{"formula": "NaScSi2O6", "sg": "C2/c", "case": "temperature: 300, mass of: Sc, mass: 91.2", "xc": "Boltzmann equation in PET-MAD, on a structure that the potential relaxed and DFT didn't, with Sc's mass set to 91.2", "MLIP-BTE ⟨κ_l⟩ at 300 K with one element assigned a different mass [W m-1 K-1]": 5.07, "lattice thermal conductivity along the most conductive direction at 300 K from the Boltzmann transport equation (machine-learned potential, atomic mass of one element changed) [W m-1 K-1]": 6.96, "smallest eigenvalue of κ_lat (MLIP, phonon BTE, T = 300 K, one element's mass altered) [W m-1 K-1]": 4.06, "κ_L,max/κ_L,min at 300 K with the mass of one element altered (MLIP, BTE)": 1.71, "mean lattice thermal conductivity κ_l at 300 K from Boltzmann transport using an ML potential, with all elements monoisotopic and one assigned a different mass [W m-1 K-1]": 5.08, "average phonon linewidth-to-frequency ratio at 300 K from the Boltzmann transport equation using a machine-learned potential with the mass of one element altered [%]": 2.02}
{"formula": "Nb8GaC4", "sg": "C2/m", "xc": "r²SCAN", "Drude plasma frequency calculated with r2SCAN [eV]": 2.80, "line resistivity at 8 nm linewidth and 300 K (square cross-section, r2SCAN) [uOhm cm]": 65.3, "Ziman resistivity ρ_e-ph at T = 77 K (r²SCAN) [uOhm cm]": 9.32, "electron transport lifetime τ_tr at 300 K (Drude model, r2SCAN) [fs]": 8.1, "phonon-limited temperature coefficient of resistivity α (300 K) [% per K]": 0.398, "resistivity anisotropy ρ_max/ρ_min (r2SCAN)": 2.18}
{"formula": "Rb3MgH5", "sg": "I4/mcm", "xc": "r²SCAN+rVV10", "enthalpy of formation [eV/atom]": -0.3}
{"formula": "chalcopyrite ZnSiP2", "sg": "I-42d", "case": "temperature: 300", "xc": "r²SCAN", "lattice thermal conductivity along the most conductive direction at 300 K (BTE, r2SCAN) [W m-1 K-1]": 27.95, "direction-averaged phonon thermal conductivity of the isotopically pure crystal at 300 K from the Boltzmann transport equation with r2SCAN [W m-1 K-1]": 28.66, "proportion of heat-carrying phonon scattering due to four-phonon interactions in an r2SCAN BTE calculation at 300 K [%]": 6.0, "phonon MFP at 50% of cumulative κ_L at 300 K from the Boltzmann transport equation with r2SCAN [nm]": 517.2, "aa component of the lattice thermal conductivity tensor at 300 K (BTE with r2SCAN force constants) [W m-1 K-1]": 27.57, "lattice contribution to the thermal conductivity along b at 300 K (Boltzmann transport, r2SCAN meta-GGA) [W m-1 K-1]": 27.57}
{"formula": "BaBi2O4", "sg": "C2/m", "xc": "Boltzmann equation in r²SCAN+rVV10", "ratio of coherence conductivity κ_c to total lattice thermal conductivity κ_L at 300 K (BTE with the r2SCAN functional) [%]": 12.96, "κ_L,max/κ_L,min at 300 K (r2SCAN, BTE)": 5.54, "r2SCAN BTE phonon thermal conductivity κ_ph in the direction of poorest heat conduction at 300 K [W m-1 K-1]": 0.91, "mean relative phonon linewidth at 300 K (BTE, r2SCAN) [%]": 3.63, "direction-averaged lattice thermal conductivity κ_L at 300 K from dispersion-corrected r2SCAN [W m-1 K-1]": 2.44}
{"formula": "MoOs2", "sg": "C2/m", "xc": "r²SCAN", "G-modulus [GPa]": 195, "Young modulus [GPa]": 497}
{"formula": "Sr3Cr2O8", "sg": "R-3m", "xc": "r²SCAN", "remark": "the magnetic order is undecided", "largest atom-resolved magnetic moment [μB]": 0.75, "saturation magnetization [T]": 0.13, "absolute value of the spin polarization at E_F [%]": 100, "energy gain of the FM state over the most stable alternative spin configuration [meV per magnetic atom]": 0.0, "measured": "Sr3Cr2O8 (monoclinic, orbitally ordered, C2/c): saturation moment per atom 0.1515 μB (single crystal, in a saturating field, 1.5 K, pulsed high-field magnetisation)"}
{"formula": "(11-22) Nb2Co3Ga surface", "sg": "P6_3/mmc", "xc": "r²SCAN", "E_vac − E_F [eV]": 4.3}
{"formula": "CaTh4Bi5", "sg": "Immm", "xc": "r²SCAN", "volume [Å3/atom]": 34}
{"formula": "LuInO3", "sg": "P6_3cm", "xc": "r²SCAN", "volume [Å3/atom]": 14}
{"formula": "CdBeSe2", "sg": "Pna21", "xc": "r²SCAN", "mass per unit volume [g/cm3]": 5.22, "decomposition energy ΔE_d (compound minus competing phases) [meV atom⁻¹]": 26, "cohesive energy of the solid [eV/atom]": 3.31}
{"formula": "chalcopyrite-type ZnSnP2", "xc": "r²SCAN", "enthalpy of formation [eV/atom]": -0.3, "measured": "formation enthalpy -86.6 kJ/mol, or -0.224 eV/atom"}
{"formula": "LaMn2Si2", "sg": "I4/mmm", "xc": "r²SCAN", "mass per unit volume [g/cm3]": 5.47, "decomposition energy ΔE_d (compound minus competing phases) [meV atom⁻¹]": -81, "cohesive energy of the solid [eV/atom]": 4.58, "total DOS at the Fermi energy [per eV per atom]": 0.58}
{"formula": "K2Ni3Ge5O14", "sg": "P-1", "xc": "r²SCAN+U", "largest atom-resolved magnetic moment [μB]": 1.69, "saturation magnetization [T]": 0.00, "energy gain of the FM state over the most stable alternative spin configuration [meV per magnetic atom]": -5}
{"formula": "C4H7AsO2S2", "sg": "P212121", "xc": "r²SCAN+rVV10", "incompressibility [GPa]": 14}
{"formula": "Pt3Bi2S2", "sg": "I2_13", "xc": "HSEsol", "enthalpy of formation [eV/atom]": -0.4}
{"formula": "Ba2InTaO6", "sg": "Fm-3m", "case": "temperature: 300", "xc": "HSE06", "κ_L,c (300 K, BTE, HSE06) [W m-1 K-1]": 5.59}
{"formula": "Th5SiS4", "sg": "Immm", "xc": "G₀W₀@r²SCAN", "excited-electron lifetime at 2 eV from one-shot GW [fs]": 8.0, "electron λ_inel (2 eV, G₀W₀) [nm]": 0.9, "electron λ_inel (5 eV, G₀W₀) [nm]": 0.3, "G0W0 quasiparticle lifetime of holes 2 eV below the Fermi level [fs]": 5.5, "hole IMFP at 2 eV (G0W0) [nm]": 1.37}
{"formula": "HgPo", "sg": "Fm-3m", "xc": "r²SCAN+rVV10", "volume [Å3/atom]": 30, "measured": "volume 30.52 Å³/atom (diffraction)"}
{"formula": "MnGa2S4", "sg": "I-4", "xc": "Boltzmann equation in r²SCAN+rVV10", "remark": "without scattering by spins", "κ_L,max/κ_L,min at 300 K (r2SCAN, BTE)": 1.45, "r2SCAN BTE phonon thermal conductivity κ_ph in the direction of poorest heat conduction at 300 K [W m-1 K-1]": 9.40, "direction-averaged lattice thermal conductivity κ_L at 300 K from dispersion-corrected r2SCAN [W m-1 K-1]": 10.82}
{"formula": "LaScS3", "sg": "Pnma", "case": "temperature: 300", "xc": "Boltzmann equation in r²SCAN", "r²SCAN-calculated mean κ_ph at 300 K [W m-1 K-1]": 2.42, "r2SCAN BTE phonon thermal conductivity κ_ph in the direction of poorest heat conduction at 300 K [W m-1 K-1]": 2.08, "κ_L,max/κ_L,min at 300 K (r2SCAN, BTE)": 1.29, "mean relative phonon linewidth at 300 K (BTE, r2SCAN) [%]": 2.12, "ratio of coherence conductivity κ_c to total lattice thermal conductivity κ_L at 300 K (BTE with the r2SCAN functional) [%]": 11.71}
{"formula": "LaCu3Cr4O12", "sg": "Im-3", "xc": "r²SCAN", "volume [Å3/atom]": 10}
{"formula": "Ti4MoTe4", "sg": "I4/m", "case": "no spin", "xc": "r²SCAN+rVV10", "volume [Å3/atom]": 21}
{"formula": "Tm3Os", "sg": "Pnma", "xc": "r²SCAN", "ρ(300 K) [uOhm cm]": 107}
{"formula": "(10-10) Ir2Si3 surface", "sg": "P6_3/mmc", "xc": "r²SCAN", "E_surf [J/m^2]": 1.4}
{"formula": "Ca4Nb25O40", "sg": "P2/m", "xc": "r²SCAN, from the optical spectrum", "plasma frequency of the conduction electrons [eV]": 1.83}
{"formula": "(1 0 1) TiMoN2 surface", "sg": "Pmmn", "xc": "r²SCAN", "E_vac − E_F [eV]": 3.5}
{"formula": "Au3Cd", "sg": "Pm-3m", "xc": "Meep, on r²SCAN", "photomask dense-line image contrast [%]": 97.8, "best focus (BF) difference between two pitches on the photomask [nm]": 6.9}
{"formula": "Be2Ge2AsP3", "sg": "C2", "xc": "HSE06", "computed direct gap E_g^dir [eV]": 1.80, "computed band gap including spin-orbit coupling [eV]": 1.41, "mass per unit volume [g/cm3]": 3.83, "decomposition energy ΔE_d (compound minus competing phases) [meV atom⁻¹]": 4}
{"formula": "Nb3Se2", "sg": "I4/mmm", "xc": "vdW-DF-cx", "net magnetic moment μ [Bohr magnetons per atom]": 0.0}
{"formula": "Bi2OSe2", "sg": "P4/nmm", "case": "temperature: 900, bands: hse06, carriers: holes, doping: 19", "xc": "AMSET without the carriers' screening of phonons (r²SCAN's bands fitted to HSE06's, with spin-orbit coupling)", "p-type Seebeck coefficient S (10¹⁹ cm⁻³, 900 K, AMSET) [uV/K]": 114, "p-type PF_max (AMSET, 900 K) [μW/(cm K²)]": 17.7, "AMSET best-axis power factor S²σ at optimal hole doping at 900 K [μW/(cm K²)]": 26.2, "AMSET peak σS² along the most favorable axis divided by σS² along the least favorable axis at equal p-type doping and 900 K": 27.8, "figure of merit zT at 900 K and optimal hole doping, using an assumed value of κ_l": 0.74}
{"formula": "HfTi3N", "sg": "Pmn2_1", "xc": "r²SCAN", "mass per unit volume [g/cm3]": 7.18, "decomposition energy ΔE_d (compound minus competing phases) [meV atom⁻¹]": 54, "cohesive energy of the solid [eV/atom]": 5.89, "total DOS at the Fermi energy [per eV per atom]": 0.59}